According to HSE06, BaIrGe (space group P4/nmm) (remark: without LO-TO splitting) has a top zone-centre optical mode of 244 cm⁻¹. According to r2SCAN, CoRuV6 (space group Pm-3, cubic) has a DOS within ~0.2 eV of EF of 0.765 states/eV per atom. At the MACE-MPA-0 (machine-learned potential) level, As2Ba (space group P21/m, monoclinic) (remark: doubtful: it relaxed to a cell whose proportions differ from the given one's by over 8%; without LO-TO splitting) shows a top zone-centre optical mode of 191 cm⁻¹. According to r2SCAN, BrCl5K3Lu (space group P1, triclinic) (same cell size and shape as Rb3LuBrCl5) has a ⟨dNN⟩ of 2.805 Å and an average K-site bond length (first coordination sphere) of 3.337 Å. At the r2SCAN level, Rb2S2Te (space group Cmc21, orthorhombic) (under biaxial strain of +3% in the (001) plane) shows a volume of 34.5 Å³ per atom. At the PBEsol level, CoIrPt4 (space group C2/m) shows a Co–neighbour distance averaged over the 12 closest atoms of 2.717 Å. According to HSEsol, F6MnPb (space group R-3, rhombohedral) has a net magnetic moment μ of 0.38 μB/atom. According to r2SCAN, GeO4Si (space group Cmmm, orthorhombic) (same cell size and shape as SnSiO4) has a ⟨dNN⟩ of 1.888 Å and an average distance from the Ge site to its 6 nearest neighbors of 1.971 Å. According to PBEsol, TiW4 (space group R-3m, rhombohedral) has a min. optical phonon freq. at Γ (imag. as negative) of 158.3 cm⁻¹. According to HSE06, β-tungsten diphosphide (under biaxial strain of +2% in the (100) plane) has a computed bandgap energy of 0.00 eV. As measured, unstrained WP2 (Cmc21) has a band gap of 0 eV (a metal, no gap). According to PET-MAD-S 1.6 (machine-learned potential), BrCl2Rb (space group R-3m, rhombohedral) has a volume of 30.9 Å³ per atom. At the WC level, F8SiSr2 (space group C2/m, monoclinic) shows a computed bandgap energy of 6.80 eV.